## matlockite (PbFCl) (space group No. 129), at 4 GPa
PBE0 results
computed band gap: 5.20 eV
experiment: PbFCl (P4/nmm) at ambient pressure: band gap = 5.2 eV (single crystal, reflection spectroscopy)

## BiMg (space group No. 187), +2% biaxial strain in the (0001) plane
DFT (LDA) results
computed band gap: 0.00 eV